According to r2SCAN+DMFT at 600 K with no U on the anions, Na3Ti8O16 (Pm) has a DMFT optical conductivity integrated up to 0.5 eV, normalized to the band-structure value of 55 %, a T_vis of a 10 nm metal film from DMFT of 93 %, a flat-surface solar absorptivity calculated by DMFT of 84.3 %, an α_DMFT(λ = 5000 nm) of 11.2 per μm, a DMFT reflectance at 5000 nm of 48 % and an energy gap of the paramagnetic phase in the DMFT optical-response calculation of 0.0 eV.
At the r2SCAN+U level, trigonal Cr2UO6 (P-31m) (remark: without scattering by spins) shows a lattice thermal conductivity along the a axis at room temperature from the Boltzmann transport equation with r2SCAN+U of 24.18 W/m-K, a lattice thermal conductivity along the b axis at room temperature (BTE, r2SCAN+U) of 24.18 W/m-K, a c-axis lattice thermal conductivity at room temperature from the Boltzmann transport equation with r2SCAN+U of 25.84 W/m-K, a maximum directional κL at room temperature from the r2SCAN+U phonon Boltzmann transport equation of 25.84 W/m-K and an orientation-averaged κph at room temperature with all elements monoisotopic (Boltzmann transport, r2SCAN with a Hubbard U correction) of 24.82 W/m-K.
At the Boltzmann equation in r2SCAN level, trigonal CaMg2Sb2 (P-3m1) shows a relative coherence contribution to the lattice thermal conductivity at room temperature (BTE, r2SCAN) of 1.22 %, a κL anisotropy (max/min) at room temperature from the r²SCAN phonon BTE of 1.15, a lattice thermal conductivity along the least conductive direction at room temperature (BTE, r2SCAN) of 4.87 W/m-K, a mean relative phonon linewidth at room temperature (BTE, r2SCAN) of 1.37 % and an average lattice thermal conductivity at room temperature (r2SCAN) of 5.34 W/m-K. In experiments on it, the thermal conductivity is 4.55 W/(m K) (polycrystal, 295 K, laser flash).
According to r2SCAN, tetragonal BaNb7O9 (P4/mmm) has a spectral width of the hyperbolic region of 0.01 eV, a CIELAB chroma C*ab of 7, a lightness L* of 74, an a* (+ red, − green) of -2, a CIE b* of 7 and a lowest principal plasma energy of 1.55 eV.
According to derived from AMSET without the carriers' screening of phonons (r2SCAN's bands fitted to HSE06's, with spin-orbit coupling), and from the phonons' Boltzmann equation (r2SCAN+rVV10), tetragonal Al4SnSb2Se (I-42m) has a peak p-type ZT at 600 K with the lattice thermal conductivity scaled from 300 K of 0.195.
At the r2SCAN+rVV10 level, AgCd2GaTe4 (I-42m) shows an a-axis lattice thermal conductivity at room temperature (r2SCAN, phonon BTE) of 2.02 W/m-K, a lattice thermal conductivity along the b axis at room temperature (BTE, r2SCAN) of 2.02 W/m-K, a lattice contribution to the c-axis thermal conductivity at room temperature from Boltzmann transport theory at the r2SCAN level of 2.08 W/m-K, a mean free path above which phonons carry half of the heat at room temperature (Boltzmann transport, r²SCAN) of 76.1 nm, a direction-averaged phonon thermal conductivity of the isotopically pure crystal at room temperature from the Boltzmann transport equation with r2SCAN of 2.05 W/m-K and a four-phonon contribution to the total scattering rate of heat-carrying phonons at room temperature (BTE, r2SCAN) of 27.1 %.
At the r2SCAN level, rhombohedral Sr4PtO6 (R-3c) shows a volume per atom of 14.9 A^3/atom. When it is measured, the volume is 14.81 Å³/atom (diffraction).
According to r2SCAN, the (10-1) face of monoclinic NiRhB (C2/m) (without spin polarization) has a γ_surf of 2.17 J/m².
According to Ziman's formula (on r2SCAN's electron-phonon coupling, with PBEsol's spin-orbit correction), monoclinic Sc3Hf2N4 (C2/m) has a r2SCAN phonon-limited temperature coefficient of resistivity α at room temperature with any correction for spin-orbit coupling of 0.446 % per K.
According to Boltzmann equation in r2SCAN+U, Fe2O3 (Ia-3) has a proportion of κ_lat due to intermode phonon tunnelling at room temperature (Boltzmann transport, r²SCAN+U) of 12.99 % and a mean phonon Γ/ω (r2SCAN+U, 300 K) of 2.2 %.
According to r2SCAN, intrinsic part, bands filled at 300 K, orthorhombic In2Sn3Bi2 (Pnnm) has a σSH (r2SCAN, spin ∥ spin current) of 222 ħ/e S/cm and a spin Hall conductivity σSH from the r2SCAN meta-GGA of 764 ħ/e S/cm.
At the HSE06 level, ilmenite-type calcium stannate shows a Nv*K* (electrons, HSE06) of 1, a me* (HSE06, lightest direction) of 0.36 m_e, a HSE06 conduction-band effective mass in the heavy-mass direction of 0.45 m_e, an assured HSE06 conduction-band complexity factor of 1, an assured DOS mass md* for electrons from HSE06 of 0.38 m_e and a smallest HSE06 direct gap between the first and second conduction bands near the band edge (up to 5 eV) of 3.45 eV.
According to r2SCAN+rVV10, BaLaCuTe3 (Pnma) has an E_form of -1.53 eV atom⁻¹.
According to r2SCAN, orthorhombic Zr2BN (Cmcm) has a highest zone-centre vibrational wavenumber excluding the longitudinal-optical (LO) shift of 725 1/cm and a wavenumber of the most intense Raman band in the 700–1400 cm⁻¹ region of 725 1/cm.
According to HSE06, La2ZnTi3O10 (I-4m2) has a calculated VBM–CBM gap of 3.70 eV.
At the r2SCAN level, Al2Si2O7 (P21/c) shows an a-axis lattice thermal conductivity at room temperature (r2SCAN, phonon BTE) of 19.31 W/m-K, a lattice thermal conductivity along the b axis at room temperature (BTE, r2SCAN) of 18.84 W/m-K, a lattice contribution to the c-axis thermal conductivity at room temperature from Boltzmann transport theory at the r2SCAN level of 17.81 W/m-K, a mean free path above which phonons carry half of the heat at room temperature (Boltzmann transport, r²SCAN) of 112.7 nm, a direction-averaged phonon thermal conductivity of the isotopically pure crystal at room temperature from the Boltzmann transport equation with r2SCAN of 19.02 W/m-K and a four-phonon contribution to the total scattering rate of heat-carrying phonons at room temperature (BTE, r2SCAN) of 7.2 %.
According to r2SCAN+rVV10, tetragonal Na5CuI4 (I4/mmm) has a volume per atom of 31.7 A^3/atom.
According to r2SCAN, orthorhombic YRuO3 (Pnma) has a bulk modulus B0 of 205 GPa.
At the r2SCAN level, hexagonal Sc3Ru3CP2 (P-62m) shows a ρ_calc of 6.77 g cm⁻³, an energy relative to the most stable decomposition products of 95 meV per atom, a cohesive energy of the solid of 5.97 eV atom⁻¹ and a D(EF) of 0.36 per eV per atom.
At the r2SCAN level, tetragonal Sc7In3N2 (I4/mmm) shows a bulk modulus B0 of 92 GPa.
According to r2SCAN+rVV10, the (101) surface of Ga4SnSb2Se (I-42m) has a γ_surf of 0.72 J/m².
At the optB86b-vdW level, rhombohedral Bi2P2S3 (R-3m) shows a ρ_calc of 5.93 g cm⁻³, an energy relative to the most stable decomposition products of 164 meV per atom and a D(EF) of 0.15 per eV per atom.
At the Boltzmann equation in r2SCAN level, monoclinic Mg5CdO6 (C2/m) shows a lattice thermal conductivity anisotropy κ_max/κ_min at room temperature (r2SCAN) of 1.23, a smallest principal value of the lattice thermal conductivity tensor at room temperature calculated with the r²SCAN functional of 8.16 W/m-K, a mean relative phonon linewidth at room temperature (r2SCAN) of 1.6 % and a lattice thermal conductivity (κxx + κyy + κzz)/3 at room temperature (r2SCAN, BTE) of 9.15 W/m-K.
According to r2SCAN, tetragonal YRu2Si2 (I4/mmm) has a ρ_calc of 6.97 g cm⁻³, an energy relative to the most stable decomposition products of -171 meV per atom, a cohesive energy of the solid of 6.18 eV atom⁻¹ and a D(EF) of 0.42 per eV per atom.